First-principles data

La2CuAu3Sn4 (P-4m2), +0.8% biaxial strain in the (110) plane
functional: PBEsol
volume per atom: 23.4 Å^3/atom

C₄F₆ (No. 166), under 4.5 GPa
functional: rVV10
volume per atom: 10.9 Å^3/atom

Sn2TiS6 (P-31m)
functional: LDA
volume per atom: 20.5 Å^3/atom

VCo₂Pt (No. 123)
functional: SevenNet-0 (machine-learned potential)
volume per atom: 12.3 Å^3/atom

CoPd (Pnma)
functional: PET-OMat-S (machine-learned potential)
volume per atom: 13.3 Å^3/atom

MgTi₃Pt₄ (No. 166)
functional: SevenNet-0 (machine-learned potential)
volume per atom: 16.4 Å^3/atom

Si₃C₂Ge (No. 21), under 3 GPa
functional: PBEsol
volume per atom: 13.1 Å^3/atom

SnGeSi₇C₃ (No. 8)
functional: PET-OMat-S (machine-learned potential)
volume per atom: 15.9 Å^3/atom

Cu₂NiSn (No. 123), under uniaxial strain of -1.5% in the [110] direction
functional: WC
volume per atom: 13.3 Å^3/atom
experiment: unstrained Cu2NiSn (Fm-3m): volume 13.26 Å³/atom (diffraction)

hexagonal lanthana
functional: LDA+U
volume per atom: 15.5 Å^3/atom
experiment: La2O3 (Ia-3): volume 18.62 Å³/atom (diffraction)

ZrTi3Co2Ni2Ge4 (Pm), at 4.5 GPa
functional: SevenNet-l3i5 (machine-learned potential)
volume per atom: 14.0 Å^3/atom

W₂Ru₇Co (No. 156)
functional: PET-OMat-S (machine-learned potential)
volume per atom: 14.0 Å^3/atom

Ti₃VC₃ (No. 63)
functional: MACE-MPA-0 (machine-learned potential)
volume per atom: 11.1 Å^3/atom

Al8As3Sb5 (R3m), at 4 GPa
functional: PBEsol
volume per atom: 25.3 Å^3/atom

HfTi₂P₄ (No. 71)
functional: PBEsol
volume per atom: 15.1 Å^3/atom

Cu₂ZnSnS₄ (CZTS) (No. 82), under uniaxial strain of -1.2% in the [110] direction
functional: vdW-DF2
volume per atom: 22.9 Å^3/atom
experiment: unstrained Cu2ZnSnS4 (I-4): volume 20.02 Å³/atom (293 K, diffraction)

ZrMoSn2S8 (C2/m), +1.2% uniaxial strain along [100]
functional: PBEsol
volume per atom: 22.5 Å^3/atom

Pt₂ZnGe₂ (No. 164), under 4 GPa
functional: PET-MAD-S 1.6 (machine-learned potential)
remark: doubtful: it relaxed to a cell whose proportions differ from the given one's by over 8%
volume per atom: 16.4 Å^3/atom

cubic perovskite BaNbO₃, under 3 GPa
functional: vdW-DF3-opt2
volume per atom: 13.6 Å^3/atom
experiment: BaNbO3 (Pm-3m) at ambient pressure: volume 13.18 Å³/atom (diffraction)

wurtzite zinc selenide, under uniaxial strain of -1.5% in the [112̄0] direction
functional: PBEsol
volume per atom: 22.2 Å^3/atom
experiment: unstrained ZnSe (P63mc): volume 22.39 Å³/atom (diffraction)

Ca2Ir4InGe3 (P-4m2)
functional: HSEsol
volume per atom: 18.2 Å^3/atom

BeZn₅Se₂Te₄ (No. 156)
functional: HSE06
volume per atom: 25.9 Å^3/atom

Cd₅S₃Te₂ (No. 44)
functional: Stillinger-Weber (force field)
volume per atom: 28.2 Å^3/atom

PbTaNbO6 (P-1), P-1 order with 33% unlike pairs
functional: HSE06
volume per atom: 14.9 Å^3/atom